| formula | symmetry | system | measured | theory | remark | volume [Å³/atom] |
|---|---|---|---|---|---|---|
| LiZrRuBi | F-43m | - | - | r²SCAN | - | 17 |
| AgO$_{2}$Sb | C2/c, #15 | - | - | r²SCAN | - | 17 |
| In$_{3}$Zr | Fmmm, #69 | - | - | r²SCAN | - | 22 |
| Cu$_{2}$Sn$_{2}$Zr | I4/mmm, #139 | - | - | HSE | - | 19 |
| MoTaW$_{2}$ | Imm2, #44 | - | - | MACE-MPA-0 (machine-learned potential) | - | 16 |
| AlGe$_{2}$In | P4/mmm, #123 | - | - | HSE | doubtful: it relaxed to a cell whose proportions differ from the given one's by over 8% | 21 |
| As$_{2}$BaRu | R$\bar{3}$m, #166 | - | - | HSE | - | 22 |
| Ba$_{3}$O$_{9}$Sn$_{2}$Ti | P$\bar{3}$m1, #164 | - | - | r²SCAN | - | 14 |
| AsGeK | R3m, #160 | - | - | PET-OMat-S (machine-learned potential) | - | 28 |
| Zn7SeTe6 | R3m | - | - | PET-OMAD-S (machine-learned potential) | - | 27 |
| O3-CrLiO$_{2}$ | - | - | volume = 8.76 Å³/atom (diffraction) | vdW-DF-cx | - | 9 |
| zinc-blende CdSe | F-43m | - | CdSe (P63mc): volume = 28.05 Å³/atom (diffraction) | bond-order (force field) | - | 28 |
| C11b PdTi$_{2}$ | - | -1.5% uniaxial strain parallel to [100] | unstrained PdTi2 (I4/mmm): volume = 16.00 Å³/atom (diffraction) | EAM (force field) | - | 17 |
| Al$_{2}$Ru$_{3}$Ta | P4/mmm, #123 | - | - | r²SCAN | - | 14 |
| Cl$_{4}$La$_{4}$SSe$_{3}$ | Pm, #6 | (001) biaxial strain, ε = -1.2% | - | r²SCAN | - | 25 |
| Pb$_{3}$Se$_{2}$Te$_{3}$Zn$_{2}$ | R3m, #160 | - | - | HSE | - | 36 |